DFT results

When SnCO4 (C2/m) is calculated with DFT-PBEsol, the mean atomic volume is 13.2 A^3/atom.
When Fe2AlB2 (Cmmm) is calculated with DFT-PBE, the mean atomic volume is 9.2 A^3/atom. In experiments on it, the volume is 9.28 Å³/atom (diffraction).
When 6H-SiC is calculated with DFT-PBEsol, the mean atomic volume is 10.3 A^3/atom. Experiment gives SiC (P63mc) a volume of 10.36 Å³/atom (6-layer polytype, diffraction).
When rutile NiF2 (-0.8% uniaxial strain along [110]) is calculated with PET-OMat-S (machine-learned potential), the mean atomic volume is 11.4 A^3/atom. In experiments on unstrained NiF2 (P42/mnm), the volume is 11.11 Å³/atom (diffraction).
We ran PBE+D3(BJ) on MoPBr (P-6m2) and found that its mean atomic volume is 17.8 A^3/atom.
We ran DFT-PBEsol on tantalum vanadium oxide (Ta3VO10) (Pm) (at 8 GPa) and found that its mean atomic volume is 11.2 A^3/atom.
When Mg4SSeTe2 (P3m1) is calculated with DFT-PBE, the mean atomic volume is 29.4 A^3/atom.
We ran PBE+D3(BJ) on magnesium tin oxide (MgSn2O3) (P21/m) (+1.2% uniaxial strain along [010]) and found that its mean atomic volume is 17.1 A^3/atom.
When tungsten molybdenum nitride (WMoN2) (Cc) is calculated with DFT-r2SCAN, the mean atomic volume is 10.2 A^3/atom.
We ran PET-OMAD-S (machine-learned potential) on W3Mo5 (C2) (+2.4% biaxial strain in the (001) plane) and found that its mean atomic volume is 15.9 A^3/atom.
When lanthanum hafnium oxide (La4Hf3O12) (R-3) is calculated with MACE-MPA-0 (machine-learned potential), the mean atomic volume is 13.8 A^3/atom.
We ran DFT-r2SCAN on intermetallic ZrMn4Al8 (I4/mmm) (at 8 GPa) and found that its mean atomic volume is 13.3 A^3/atom.